Calculated properties

TiO2-II [Pbcn, orthorhombic], (001) surface plane, 9.8-Å-thick slab; HSE06; calculated minimum direct band gap: 4.057 eV [expt.: bulk TiO2 (anatase, I41/amd): smallest direct gap 3.98 eV (experiment quoted from earlier work)]
TiIrO4 [Cmmm, orthorhombic], (100) surface plane, 6.4-Å-thick slab; PBE (remark: doubtful: it includes the strain energy of another functional's geometry); surface energy γ: 1.06 J/m²
ordered Ge0.1875Si0.8125 [Pm, monoclinic], neutral Si vacancy (V(Si)) (site 10 of 13), silicon-rich, 32 atoms/cell; PBE; formation enthalpy: 3.15 eV
BeZnSnGeP4 [I-4, tetragonal], (100) surface plane, 10.8-Å-thick slab; PBEsol (remark: doubtful: the gap is so narrow that the bands may be crossed or inverted); calculated band gap: 0.06 eV
ordered Hf0.5Ti0.5Si [Pmn21, orthorhombic], (100) surface plane, 3.7-Å-thick slab; PBEsol; ⟨d_NN⟩: 2.515 angstrom; slab thickness between the outermost nuclei: 2.141 angstrom; shortest interatomic distance d_min: 2.419 angstrom
bcc Fe, (110) surface plane, 5.9-Å-thick slab; PBE (remark: doubtful: it includes the strain energy of another functional's geometry); surface energy γ: 2.53 J/m² [expt.: Fe (δ, Im-3m): mean surface energy 2.22 J/m² (high temperature, near melting point)]
Hf5VC2N4 [Cm], Ta substituting for Hf (site 3 of 5), 1 in 15; PBEsol; DOS near E_F (about ±0.4 eV): 0.309 states/eV per atom; spin polarisation near the Fermi level: 1.30 %; total spin moment m_s of the cell: 1.386 Bohr magnetons; largest atomic spin magnetic moment: 1.030 Bohr magnetons
SnSi5C6 [P3m1, trigonal], Si-site Al (Al(Si)) (site 2 of 5), substitution level 1/20; optB88-vdW; calculated largest eigenvalue gap in the neighborhood of the Fermi level: 1.274 eV; calculated highest occupied to lowest unoccupied eigenvalue gap: 0.000 eV
Bi3SbS6, isolated sheet; revTPSS (remark: doubtful); ionization potential (IP): 6.18 eV
GeSi2O6 [C2, monoclinic], O-site N (N(O)) (site 1 of 3), x_N = 4.17%; PBE; total spin moment m_s of the cell: 1 Bohr magnetons; largest atomic spin magnetic moment: 0.542 Bohr magnetons
AlBNP [Cm], (010) surface, 7.7 Å film; LDA; E_vac − E_CBM: 4.27 eV
ScGe2SbTe5 [P3m1, trigonal], Sc-site Hf (Hf(Sc)), substitution level 1/4; rev-vdW-DF2; length of lattice vector a: 4.198 angstrom; cell length c: 17.19 angstrom; average distance from the dopant site to its 6 nearest neighbors: 2.919 angstrom; relative change in volume per atom: -0.035 %
Sc2O3 [C2/m, monoclinic], (100) surface plane, 5.6-Å-thick slab; r²SCAN; E_vac − E_CBM: 2.30 eV
InAlS2O [C2, monoclinic]; MACE-MPA-0 (machine-learned potential); VRH shear modulus G: 22.95 GPa; Young's modulus (Voigt–Reuss–Hill average): 61.97 GPa; max. Γ phonon freq. (computed cell): 583.8 cm^-1; ΔH_mix relative to InAlO3 (R32) and InAlS3 (R32): 104.0 meV/atom; polycrystalline Poisson's ratio ν (Hill average): 0.350; aggregate compressional wave velocity V_P: 4.845 km/s
NaCl-type RbH, (001) surface plane, 11.9-Å-thick slab; LDA; calculated minimum direct band gap: 2.726 eV [expt.: bulk RbH (Fm-3m): band gap 4.91 eV (powder, optical transmission)]
IrSbTe [Pca21], (100) surface, 6.4 Å film; revPBE; E_vac − E_CBM: 4.35 eV
InGaAlAs3 [P3m1, trigonal], neutral In antisite on the Ga site (In(Ga)), supercell of 24 atoms; HSE06@PBE; calculated largest eigenvalue gap in the neighborhood of the Fermi level: 0.812 eV; calculated highest occupied to lowest unoccupied eigenvalue gap: 0.812 eV
ordered In0.5Ga0.5As [R3m, rhombohedral], (11-20) surface plane, 4.2-Å-thick slab; PBE; E_vac − E_CBM: 3.66 eV
CdHgTe2 [R3m], (11-20) surface, 4.7 Å film; PET-OMAD-S (machine-learned potential); surface energy γ: 0.18 J/m²
alpha-cristobalite SiO2 [P41212, tetragonal], (001) surface plane, 15.8-Å-thick slab; PBEsol; ionization potential (IP): 8.08 eV [expt.: SiO2 (amorphous): ionisation energy 9.4 eV]
2H-WS2 [P63/mmc], sheet, 1 layer; LDA; calculated band gap: 1.87 eV [expt.: WS2 (P63/mmc): optical gap 1.98 eV (nanostructure, 1 layer, room-temperature photoluminescence)]
TiW2TaSi4 [Pmm2, orthorhombic]; LDA (VWN); DOS near E_F (about ±0.4 eV): 0.483 states/eV per atom
PtCuSn2, (10-10)-oriented slab, thickness of about 11 Å, with substitution of the outermost Sn by Si; LDA; DOS near E_F (about ±0.2 eV): 0.449 states/eV per atom
AuSn4 [C2/c, monoclinic]; r²SCAN+SOC; DOS near E_F (about ±0.4 eV): 0.378 states/eV per atom
Hf2Ge3SiN8 [Pm, monoclinic]; PET-MAD-S 1.6 (machine-learned potential); volume per atom: 13.4 Å^3/atom
rock-salt CaTe [Fm-3m, cubic], (110) surface plane, 11.1-Å-thick slab; HSE06; ionization potential (IP): 4.63 eV
hexagonal CdSe, (10-10) surface plane, 14.8-Å-thick slab; HSEsol; calculated minimum direct band gap: 1.935 eV [expt.: bulk CdSe (hexagonal, P63mc): band gap 1.74 eV]
Nb4FeSe8 [C2/m], sheet, 2 layers; PBE+D3(BJ) (remark: doubtful); ⟨d_NN⟩: 2.497 angstrom; thickness between the outermost atoms: 21.53 angstrom; mean interlayer d-spacing: 12.14 angstrom
YTaBr7Cl [P1, triclinic]; LDA; ΔH_mix relative to YTaCl8 (P2) and YTaBr8 (P2): -0.412 meV/atom; direction-averaged hole mass m_h (harmonic mean): 1.158 m_0
CrSi [P63/mmc]; LDA (remark: doubtful: it includes the strain energy of another functional's geometry); ΔE_f: 0.59 eV atom⁻¹ [expt.: CrSi (P213): formation enthalpy -53.6 kJ/mol]
L10 NiZn, (110) surface plane, 11.5-Å-thick slab; WC (remark: doubtful); DOS near E_F (about ±0.2 eV): 0.411 states/eV per atom
TiPtSi2 [Pmn21, orthorhombic], (100) surface plane, 7.1-Å-thick slab; PBE; surface energy γ: 1.29 J/m²